YVO4 (I41/amd): calculated and measured properties

### C13
| source | value | notes |
|---|---|---|
| experiment | 81.2 GPa | - |
| PBEsol | 87.23 GPa | calculated |
| PET-OMat-S+D3(BJ) (machine-learned potential) | 83.33 GPa | calculated |
| PET-OMAD-S (machine-learned potential) | 83.84 GPa | calculated |
| MACE-MPA-0 (machine-learned potential) | 90.53 GPa | calculated |
| r2SCAN | 88.7 GPa | calculated |
| HSE06 | 87.9 GPa | calculated |

### Highest zone-center phonon (calculated without LO-TO splitting)
| source | value | notes |
|---|---|---|
| experiment | 891 cm⁻¹ | powder, FT-Raman |
| experiment | 892 cm⁻¹ | Raman scattering |
| experiment | 891.1 cm⁻¹ | Raman |
| PBE | 877 cm⁻¹ | calculated |
| LDA | 921 cm⁻¹ | calculated |
| PBEsol | 899.7 cm⁻¹ | calculated |
| PBEsol, harmonic, on the crystal relaxed again in that | 900 cm⁻¹ | calculated |
| vdW-DF-cx | 894 cm⁻¹ | calculated |
| r²SCAN, harmonic | 914 cm⁻¹ | calculated |
| revPBE | 862 cm⁻¹ | calculated |
| PBE0 | 940 cm⁻¹ | calculated |
| HSEsol | 954 cm⁻¹ | calculated |
| PET-OMAD, harmonic, on a structure that the potential relaxed and DFT didn't | 889 cm⁻¹ | calculated |
| HSE06 | 938 cm⁻¹ | calculated |
| HSE06+D3 | 955 cm⁻¹ | calculated |
| PBE+D3 | 892 cm⁻¹ | calculated |
| MACE-MPA-0+D3(BJ) (machine-learned potential) | 880.6 cm⁻¹ | calculated |

### Bulk modulus
| source | value | notes |
|---|---|---|
| experiment | 130 GPa | powder, high-pressure X-ray diffraction in nitrogen |
| PBEsol | 138.2 GPa | calculated |
| r²SCAN+rVV10 | 144 GPa | calculated |
| PET-OMat-S+D3(BJ) (machine-learned potential) | 131.7 GPa | calculated |
| PET-OMAD-S (machine-learned potential) | 133.4 GPa | calculated |
| r²SCAN+U | 139 GPa | calculated |
| MACE-MPA-0 (machine-learned potential) | 132 GPa | calculated |
| r2SCAN | 139 GPa | calculated |
| HSE06 | 137.4 GPa | calculated |

### C11
| source | value | notes |
|---|---|---|
| experiment | 244.5 GPa | zircon, 300 K, ultrasonic |
| r2SCAN | 254.5 GPa | calculated |
| PET-OMAD-S (machine-learned potential) | 238.7 GPa | calculated |
| HSE06 | 245.2 GPa | calculated |
| PET-OMat-S+D3(BJ) (machine-learned potential) | 235.3 GPa | calculated |
| PBEsol | 248.1 GPa | calculated |
| MACE-MPA-0 (machine-learned potential) | 220.7 GPa | calculated |